Simulation summary

DFT-LDA predicts that AlB2-type HfB2 (remark: without LO-TO splitting) has a maximum zone-center phonon frequency (no LO-TO splitting) of 830 cm^-1.
DFT (PBEsol) predicts that Ti2TaWN2 in P4mm (remark: without LO-TO splitting) has a maximum zone-center phonon frequency (no LO-TO splitting) of 581 cm^-1.
DFT (PBEsol) predicts that AlBN2 in R3m (remark: without LO-TO splitting) has a maximum zone-center phonon frequency (no LO-TO splitting) of 1022 cm^-1.
DFT (PBEsol) predicts that beta1-NiZn (remark: without LO-TO splitting) has a maximum zone-center phonon frequency (no LO-TO splitting) of 267 cm^-1.
Measurements on unstrained K2PdC2 (P-3m1) find a highest zone-centre phonon of 1850 cm⁻¹ (powder, Raman). DFT (PBEsol) predicts that K2PdC2 in P-3m1 (uniaxial [0001] strain of +0.5%) (remark: without LO-TO splitting) has a maximum zone-center phonon frequency (no LO-TO splitting) of 1815 cm^-1.
In the lab, ZrO2 (monoclinic, P21/c) at ambient pressure shows a highest zone-centre phonon of 753 cm⁻¹ (powder, Raman spectroscopy). DFT (PBEsol) predicts that monoclinic ZrO2 (at a pressure of 3 GPa) (remark: without LO-TO splitting) has a maximum zone-center phonon frequency (no LO-TO splitting) of 743 cm^-1.
PET-OMAD-S (machine-learned potential) predicts that ZrS in P-6m2 (at the lattice parameters of TiS) (remark: without LO-TO splitting) has a maximum zone-center phonon frequency (no LO-TO splitting) of 483 cm^-1.
r2SCAN meta-GGA predicts that CuWMoAl in F-43m (remark: without LO-TO splitting) has a maximum zone-center phonon frequency (no LO-TO splitting) of 298 cm^-1.
DFT (PBEsol) gives NbN in I4_1md (remark: without LO-TO splitting) a maximum zone-center phonon frequency (no LO-TO splitting) of 587 cm^-1.
GFN1-xTB (tight binding) predicts that B2NP in Amm2 (remark: without LO-TO splitting) has a maximum zone-center phonon frequency (no LO-TO splitting) of 1351 cm^-1.
PET-OMAD-S (machine-learned potential) predicts that CaAlSiH in P3m1 (remark: without LO-TO splitting) has a maximum zone-center phonon frequency (no LO-TO splitting) of 1191 cm^-1.
Experiment gives RbCl (Fm-3m) a highest zone-centre phonon of 118 cm⁻¹ (film, far-infrared transmission). DFT (PBEsol) gives B1 RbCl (remark: without LO-TO splitting) a maximum zone-center phonon frequency (no LO-TO splitting) of 113 cm^-1.
DFT (PBEsol) predicts that rock-salt SnS in Fm-3m (remark: without LO-TO splitting) has a maximum zone-center phonon frequency (no LO-TO splitting) of 39 cm^-1.
EAM (force field) gives Ta2Mo3 in R-3m (remark: without LO-TO splitting) a maximum zone-center phonon frequency (no LO-TO splitting) of 237 cm^-1.
DFT (PBE) predicts that IrCu in P4/mmm (remark: without LO-TO splitting) has a maximum zone-center phonon frequency (no LO-TO splitting) of 237 cm^-1.
In experiments on PbTiO3 (P4mm), the highest zone-centre phonon is 626.8 cm⁻¹ (tetragonal perovskite, ceramic, 300 K, unpolarised Raman). PET-OMAD-S (machine-learned potential) predicts that tetragonal PbTiO3 (remark: without LO-TO splitting) has a maximum zone-center phonon frequency (no LO-TO splitting) of 647 cm^-1.
DFT (PBEsol) predicts that InAl2NAs2 in I-4m2 (-1% biaxial strain in the (001) plane) (remark: without LO-TO splitting) has a maximum zone-center phonon frequency (no LO-TO splitting) of 444 cm^-1.
In experiments on NaCl (Fm-3m), the highest zone-centre phonon is 164 cm⁻¹ (film, far-infrared transmission). PET-OMAD-S (machine-learned potential) predicts that NaCl (at a pressure of 4 GPa) (remark: without LO-TO splitting) has a maximum zone-center phonon frequency (no LO-TO splitting) of 219 cm^-1.
DFT (PBEsol) predicts that Sr2AsBr in R-3m (remark: without LO-TO splitting) has a maximum zone-center phonon frequency (no LO-TO splitting) of 158 cm^-1.
MACE-MPA-0 (machine-learned potential) predicts that MgSnP in P4/nmm (remark: without LO-TO splitting) has a maximum zone-center phonon frequency (no LO-TO splitting) of 294 cm^-1.
DFT (PBEsol) predicts that BaAgSb in P6_3/mmc (remark: without LO-TO splitting) has a maximum zone-center phonon frequency (no LO-TO splitting) of 150 cm^-1.
DFT (PBEsol) predicts that Ti2AlB in P63/mmc (remark: without LO-TO splitting) has a maximum zone-center phonon frequency (no LO-TO splitting) of 616 cm^-1.
DFT (PBEsol) predicts that NbSiC2 in P-4m2 (remark: without LO-TO splitting) has a maximum zone-center phonon frequency (no LO-TO splitting) of 692 cm^-1.
Experiment gives CaF2 (Fm-3m) a highest zone-centre phonon of 323 cm⁻¹ (fluorite, single crystal, 300 K, Raman spectroscopy). PET-OMAD-S (machine-learned potential) gives fluorite CaF2 (remark: without LO-TO splitting) a maximum zone-center phonon frequency (no LO-TO splitting) of 317 cm^-1.
PET-OMat-S (machine-learned potential) gives HfGeO4 in Cmmm (remark: without LO-TO splitting) a maximum zone-center phonon frequency (no LO-TO splitting) of 772 cm^-1.
DFT-LDA predicts that B2 MgAg in Pm-3m (+3% equibiaxial strain in (001)) (remark: doubtful: the k-mesh, or the interpolation on it, may be too coarse; without LO-TO splitting) has a maximum zone-center phonon frequency (no LO-TO splitting) of 215 cm^-1.
Experimentally, Cs2AgSbCl6 (Fm-3m) at ambient pressure has a highest zone-centre phonon of 288 cm⁻¹ (powder, Raman). DFT (PBEsol) gives Cs2AgSbCl6 double perovskite (at a pressure of 6 GPa) (remark: without LO-TO splitting) a maximum zone-center phonon frequency (no LO-TO splitting) of 338 cm^-1.
DFT (PBEsol) gives ordered Sc0.5In0.5N in P3m1 (remark: without LO-TO splitting) a maximum zone-center phonon frequency (no LO-TO splitting) of 561 cm^-1.
Experimentally, Mg2Si (Fm-3m) has a highest zone-centre phonon of 267 cm⁻¹ (at 300 K). DFT (PBEsol) predicts that Mg2Si in Fm-3m (remark: without LO-TO splitting) has a maximum zone-center phonon frequency (no LO-TO splitting) of 282 cm^-1.
PET-OMat-S (machine-learned potential) gives HfTaNb2N4 in P4mm (remark: without LO-TO splitting) a maximum zone-center phonon frequency (no LO-TO splitting) of 578 cm^-1.
DFT (PBE) predicts that blue gold (AuIn2) (remark: without LO-TO splitting) has a maximum zone-center phonon frequency (no LO-TO splitting) of 106 cm^-1.
DFT (PBEsol) predicts that HfSiSe in P4/nmm (remark: without LO-TO splitting) has a maximum zone-center phonon frequency (no LO-TO splitting) of 334 cm^-1.